InGa3PAs3 (No. 6), -2.25% [010] uniaxial strain; AM05; strain-induced change in total energy: 3.998 meV/atom; σ_uniaxial (tensile > 0): -2.410 GPa
Al7P6As (No. 160); GFN1-xTB (tight binding); VRH shear modulus G: 36.47 GPa; E_Hill: 92.97 GPa; C11: 125.1 GPa; C12: 44.66 GPa; C13: 36.52 GPa; C33: 133.6 GPa
YCr3Fe9 (No. 44); PBE; net magnetic moment μ: 0.98 μB/atom
MgVO3 (Cmcm); vdW-DF; net magnetic moment μ: 0.20 μB/atom
Be3ZnO4 (I-42m); r²SCAN+D3(BJ); cell volume per atom: 7.9 Å³/atom
fluorite-type Al2Cu; PBEsol; ΔEf: -0.18 eV per atom [experiment: Al2Cu (θ, I4/mcm): formation enthalpy = -40.2 kJ/mol, or -0.139 eV/atom]
SrSi2 (No. 164); LDA (remark: without LO-TO splitting); top zone-centre optical mode: 423 cm⁻¹
Ga3B2NP4 (No. 160); HSE06; calculated bandgap: 0.47 eV
C, free-standing 2D crystal, in-plane εxx = εyy = -1.2%; PBEsol (remark: doubtful); work function φ: 4.21 eV
CaPbF4 (No. 129); rev-vdW-DF2; cell volume per atom: 15.7 Å³/atom
4H-PbI2; rev-vdW-DF2; cell volume per atom: 42.8 Å³/atom [experiment: volume = 41.84 Å³/atom (diffraction)]
Rb2SbNbO6 (No. 225); PBEsol; CBM effective mass: 0.34 m_e